compound  space group  system  expt.  theory  remark  formation enthalpy [eV/atom]
hafnium vanadium sulfide HfVS$_4$  P2/m  sheet, 1 layer  -  SevenNet-l3i5 (machine-learned potential)  doubtful: it includes the strain energy of another functional's geometry  -1.15
sodium yttrium zinc nitride NaYZnN$_2$  I4mm  -  -  PET-OMAD-S (machine-learned potential)  -  -0.64
WMoSe4  C2/m  sheet, 1 layer  -  PBE+D3(BJ)  -  -0.51
AlB$_3$N$_4$  -  sheet  -  DFT (r2SCAN)  -  -1.05
Nb$_2$W$_2$S$_5$Se$_3$  Pm  -  -  r2SCAN+D3(BJ)  -  -0.98
2H-TaS$_2$  -  -  formation enthalpy = -354 kJ/mol (powder, Kubaschewski's thermochemical tables)  PBE+D3(BJ)  -  -1.18
Sn2SeTe  R-3m  -  -  DFT (r2SCAN)  doubtful: it includes the strain energy of another functional's geometry  -0.32
BaSrHfZrO$_6$  Cm  -  -  DFT-PBEsol  -  -3.46
Bi$_2$Sb$_2$Se$_3$Te$_3$  Cm  -  -  r2SCAN+D3(BJ)-ATM  -  -0.24
GeBi$_2$Te$_4$  R$\bar{3}$m  sheet, 1 layer  -  r2SCAN+rVV10  -  -0.16
alpha-WB  I4$_1$/amd  -  formation enthalpy = -0.369 eV/atom (298 K)  PET-OMat-S (machine-learned potential)  -  -0.35
vanadium antimonide VSb$_2$  I4/mcm  -  -  PET-OMat-S (machine-learned potential)  -  -0.06